When bismuth replacing silicon (site 2 of 4) in GeSi4C5 (P3m1) (on 1 of 16 sublattice sites) is calculated with optB86b-vdW, the computed largest spacing between adjacent energy levels near the Fermi level is 1.188 eV and the computed HOMO-LUMO gap is 0.000 eV. We ran LDA on gallium replacing aluminum in indium aluminum nitride (InAlN2) (P3m1) (on 1 of 9 sublattice sites) and found that its computed largest spacing between adjacent energy levels near the Fermi level is 1.012 eV and its computed HOMO-LUMO gap is 1.012 eV. As measured, Al0.5In0.5N (alloy, wurtzite, P63mc) has an optical gap of 2.56 eV (film, sputtered on sapphire, degenerate n-type 10^20-10^21 cm-3, Burstein-Moss shifted). When a neutral oxygen-site vacancy (site 5 of 5) in triclinic CaGe2O5 (periodic cell with 32 atoms) is calculated with PBE0, the computed largest spacing between adjacent energy levels near the Fermi level is 4.085 eV and the computed HOMO-LUMO gap is 4.085 eV. When a substitutional boron dopant in body-centered tetragonal C (on 1 of 32 sublattice sites) is calculated with LDA, the computed largest spacing between adjacent energy levels near the Fermi level is 1.912 eV and the computed HOMO-LUMO gap is 0.000 eV. When undoped C (diamond) is measured, the band gap is 5.5 eV (indirect, CVD diamond, EELS). When a neutral tin-on-zirconium antisite defect in zirconium tin sulfide (ZrSnS4) (Pc) (periodic cell with 24 atoms) is calculated with GLLB-SC, the computed largest spacing between adjacent energy levels near the Fermi level is 1.123 eV and the computed HOMO-LUMO gap is 1.123 eV. When silicon replacing aluminum in ZnAl2O4 spinel (doped with 25% silicon) is calculated with AM05, the computed largest spacing between adjacent energy levels near the Fermi level is 2.997 eV and the computed HOMO-LUMO gap is 0.000 eV. We ran r²SCAN on zinc replacing aluminum in gallium aluminum oxide (GaAlO3) (R32) (on 1 of 8 sublattice sites) and found that its computed largest spacing between adjacent energy levels near the Fermi level is 4.447 eV and its computed HOMO-LUMO gap is 0.000 eV. Experimentally, GaAlO3 (alloy, R-3c) has a band gap of 6.45 eV (film, XPS energy-loss onset). We ran PBEsol on Ga2PAs (Cm) (-0.75% in-plane biaxial strain, (11-20)-oriented (pseudocubic {110})) and found that its computed largest spacing between adjacent energy levels near the Fermi level is 0.972 eV and its computed HOMO-LUMO gap is 0.972 eV. In the lab, unstrained GaP0.5As0.5 (alloy, F-43m) shows a band gap of 2.05 eV. We ran MS2 on tantalum oxide (Ta2O5) (Cmmm) and found that its computed largest spacing between adjacent energy levels near the Fermi level is 2.357 eV and its computed HOMO-LUMO gap is 2.357 eV. Experiment gives Ta2O5 (orthorhombic) a band gap of 4.1 eV. When a neutral nitrogen-site vacancy in NaNCO (R3m) (periodic cell with 52 atoms) is calculated with r²SCANh, the computed largest spacing between adjacent energy levels near the Fermi level is 4.815 eV, the computed HOMO-LUMO gap is 0.000 eV, the cell spin magnetic moment is 1 μB and the maximum local spin moment is 0.172 μB. We ran HSE06@PBE on tellurium replacing tin in vacancy-ordered double perovskite Cs2SnCl6 (Fm-3m) (on 1 of 4 sublattice sites) and found that its computed largest spacing between adjacent energy levels near the Fermi level is 3.324 eV and its computed HOMO-LUMO gap is 3.324 eV. In experiments on undoped Cs2SnCl6 (Fm-3m), the optical gap is 4.66 eV (diffuse reflectance). We ran LDA on a neutral As vacancy in As2Si3O9 (P63/m) (28-atom cell) and found that its computed largest spacing between adjacent energy levels near the Fermi level is 4.166 eV and its computed HOMO-LUMO gap is 0.422 eV. When zinc sulfide (ZnS) (R3m) is calculated with PBEsol+D3, the computed largest spacing between adjacent energy levels near the Fermi level is 2.565 eV and the computed HOMO-LUMO gap is 2.565 eV. In the lab, ZnS (sphalerite, F-43m) shows a band gap of 3.6 eV (at Γ). We ran GLLB-SC on a neutral carbon-on-silicon antisite defect (site 2 of 2) in 4H-SiC (periodic cell with 32 atoms) and found that its computed largest spacing between adjacent energy levels near the Fermi level is 2.415 eV and its computed HOMO-LUMO gap is 2.415 eV. In experiments on undoped SiC (4H, P63mc), the band gap is 3.25 eV (300 K). When Cs4I3Br (Im-3m) is calculated with PBE+D3, the computed largest spacing between adjacent energy levels near the Fermi level is 3.753 eV and the computed HOMO-LUMO gap is 3.753 eV. When a neutral Sr vacancy (9-fold site) in SrSi2 (Pnma) (24-atom cell) is calculated with r²SCAN (remark: doubtful: the moment doesn't fit the electron count, so bands are partly filled on this k-mesh), the computed largest spacing between adjacent energy levels near the Fermi level is 0.422 eV and the computed HOMO-LUMO gap is 0.000 eV. Experimentally, undoped SrSi2 (P4132) has a band gap of 0.04 eV (infrared optical conductivity). We ran PBE on F substituting for O (site 3 of 4) in Mg7ZnO8 (Cmmm) (1 in 16) and found that its computed largest spacing between adjacent energy levels near the Fermi level is 3.314 eV and its computed HOMO-LUMO gap is 0.000 eV. We ran LAK on barium strontium titanium oxide (Ba2SrTi3O9) (P4mm) and found that its computed largest spacing between adjacent energy levels near the Fermi level is 2.477 eV and its computed HOMO-LUMO gap is 2.477 eV. We ran PBE0 on alpha-GeSe (Pnma) and found that its computed largest spacing between adjacent energy levels near the Fermi level is 2.114 eV and its computed HOMO-LUMO gap is 2.114 eV. Experiment gives it a band gap of 1.2 eV (optical). We ran PBE on a neutral Ti vacancy in PbTiO3 (P4mm) (30-atom cell) (remark: doubtful) and found that its computed largest spacing between adjacent energy levels near the Fermi level is 0.757 eV. We ran HSE06@PBE on hafnium replacing zirconium in cubic BaZrO3 (Pm-3m) (on 1 of 7 sublattice sites) and found that its computed largest spacing between adjacent energy levels near the Fermi level is 5.024 eV and its computed HOMO-LUMO gap is 5.024 eV. Measurements on undoped BaZrO3 (cubic perovskite, Pm-3m) find a band gap of 5.33 eV. When a neutral indium-site vacancy in scandium indium aluminum nitride (Sc2InAlN4) (Pmm2) (periodic cell with 32 atoms) is calculated with HSE03, the computed largest spacing between adjacent energy levels near the Fermi level is 1.216 eV, the computed HOMO-LUMO gap is 0.000 eV, the cell spin magnetic moment is 2.999 μB and the maximum local spin moment is 0.350 μB. When Ba2LaSbO6 (R-3) is calculated with r²SCAN+D3(BJ)-ATM, the computed largest spacing between adjacent energy levels near the Fermi level is 4.967 eV and the computed HOMO-LUMO gap is 4.967 eV. We ran HSEsol on SnSi4C5 (R3m) and found that its computed largest spacing between adjacent energy levels near the Fermi level is 1.835 eV and its computed HOMO-LUMO gap is 1.835 eV.